Task: estimate the MS2 result for CoCu (space group R-3m) (-1.5% uniaxial strain along [11-20]).
Answer: density of states within about 0.2 eV of the Fermi level 0.458 states/eV per atom, mean Fermi velocity 5.816 10⁵ m/s, spin polarisation near the Fermi level -32.33 % and largest spin moment on one atom 1.809 μB

Q: What does PBEsol give for neodymium oxychloride (NdOCl) (space group Cmme) (on the lattice of NdOBr) (remark: doubtful: the gap is so narrow that the bands may be inverted)?
A: The mean electron mass is 6.07 electron masses.

Q: What does PW91 give for CsCl-type mercury telluride?
A: The density of states within about 0.2 eV of the Fermi level is 0.808 states/eV per atom and the mean Fermi velocity is 7.298 10⁵ m/s.

Q: What does PET-OMat-S (machine-learned potential) give for Ti₄NbN₅ (space group R3̄m) (remark: without LO-TO splitting)?
A: The top optical phonon is 573 cm⁻¹.

Task: estimate the r²SCAN result for CrNbO4 (space group I-4m2) (+3% biaxial strain in the (001) plane).
Answer: volume 12.4 Å³ per atom

Task: estimate the PBEsol result for Ta6AlSiC4 (space group P-6m2).
Answer: density 12.78 g/cm³, mean distance to the nearest neighbour 2.279 Å, lattice constant a 3.094 Å, lattice constant c 18.63 Å and mean distance from the Ta site to its first shell of neighbours 2.194 Å

Task: estimate the PBE result for MnFe₂Pd₃Ni₆ (space group Pmm2) (+2.4% biaxial strain in the (001) plane).
Answer: density of states within about 0.4 eV of the Fermi level 0.799 states/eV per atom, spin polarisation near the Fermi level -45.97 % and largest spin moment on one atom 3.536 μB

Q: What does GFN1-xTB (tight binding) give for CoNi3Si8 (space group Cmmm) (+1% biaxial strain in the (001) plane)?
A: The volume is 14.7 Å³ per atom.

Task: estimate the PBE result for a nanosheet of antimony(III) telluride (Sb₂Te₃) (+1% biaxial strain in its plane).
Answer: electron affinity 4.48 eV

Task: estimate the PBE result for oP10-iron tetraboride (+3% biaxial strain in the (010) plane, other dimensions held).
Answer: density of states within about 0.2 eV of the Fermi level 0.323 states/eV per atom

Q: What does PBEsol give for SnGe3S4 (space group C2/m) (-2% biaxial strain in the (001) plane)?
A: The energy relative to the unstrained cell is 6.770 meV/atom and the mean in-plane stress, positive in tension is -2.387 GPa.

Q: What does PBE+U give for GePb₂O₆ (space group C222) (remark: doubtful)?
A: The hole mass (harmonic mean over directions) is 7.733 m_e.

Q: What does PBEsol give for a nanosheet of zirconium monochloride (ZrCl) (+1.6% biaxial strain in its plane) (remark: without LO-TO splitting)?
A: The top optical phonon is 302 cm⁻¹.

Task: estimate the PBE+U result for V₂PO₅ (space group C2/c).
Answer: largest spin moment on one atom 2.450 μB
In the lab, V2PO5 (C2/c) shows an ordered moment of 1.2 μB (single crystal, for V, 4 K, single-crystal neutron diffraction).

Q: What does LDA give for ZrNbN₂ (space group I4₁/amd) (+3% biaxial strain in the (001) plane)?
A: The volume is 11.5 Å³ per atom.

Task: estimate the HSE06@PBE result for monoclinic hafnia (at 5 GPa).
Answer: calculated band gap 6.03 eV
When HfO2 (monoclinic, P21/c) at ambient pressure is measured, the band gap is 6.0 eV (approximate).

Task: estimate the r²SCAN result for LiCuBi₂S₆ (space group R3) (remark: doubtful: it includes the strain energy of another functional's geometry).
Answer: energy of formation -0.23 eV per atom

Q: What does r²SCAN give for TaWO₄ (space group Cmmm) (remark: doubtful: it includes the strain energy of another functional's geometry)?
A: The energy of formation is -2.37 eV per atom.

Task: estimate the HSE06 result for ZrSe2 (space group P-3m1) (at 3 GPa).
Answer: calculated band gap 0.53 eV
Experimentally, ZrSe2 (P-3m1) at ambient pressure has a band gap of 1.2 eV.

Q: What does PBEsol give for PdTiN₂ (space group P6₃/mmc)?
A: The volume is 10.2 Å³ per atom.

Task: estimate the rigid-ion Morse (force field) result for Ba₂SnTiO₆ (space group P4/mmm).
Answer: volume 13.4 Å³ per atom

Task: estimate the PBEsol result for Sc₃In₂AlN₆ (space group C2/m) (-0.8% biaxial strain in the (001) plane).
Answer: lattice constant a 10.45 Å, lattice constant b 3.148 Å, lattice constant c 8.934 Å, density 5.931 g/cm³, mean distance to the nearest neighbour 2.178 Å and shortest distance from N to its first shell of neighbours 2.113 Å

Q: What does MS2 give for Sr₂ZrRuO₆ (space group I4/m)?
A: The density of states within about 0.2 eV of the Fermi level is 0.272 states/eV per atom, the spin polarisation near the Fermi level is -100 % and the largest spin moment on one atom is 1.418 μB.

Task: estimate the PBEsol result for ZrWC₂ (space group Pmm2).
Answer: calculated band gap 0.00 eV

Q: What does HSE06@PBE give for a nanosheet of BiSb₃Se₃Te₃ (-1.2% biaxial strain in its plane)?
A: The calculated smallest direct gap is 1.330 eV.

Q: What does vdW-DF2 give for GaAlN₂ (space group P3m1) (-3% biaxial strain in the (0001) plane)?
A: The mean electron mass is 0.27 electron masses.

Task: estimate the MACE-MPA-0 (machine-learned potential) result for FeCo₉ (space group P6̄m2) (at 6 GPa).
Answer: volume 10.7 Å³ per atom

Task: estimate the PBE+D3(BJ) result for Bi2O2Se (space group I4/mmm) (-4.5% uniaxial strain along [001], other dimensions held) (remark: without LO-TO splitting).
Answer: top optical phonon 459 cm⁻¹

Task: estimate the vdW-DF2 result for a sheet of CdCl2.
Answer: electron affinity 4.86 eV

Task: estimate the PBE+U result for BaGdCuTe₃ (space group Cmcm).
Answer: net moment 1.17 μB per atom

Task: estimate the PET-MAD-S 1.6 (machine-learned potential) result for Al₃Sb₂As (space group P3m1).
Answer: elastic constant C44 28.80 GPa

Task: estimate the r²SCAN result for PtCuAl3 (space group P3m1).
Answer: density of states within about 0.2 eV of the Fermi level 0.181 states/eV per atom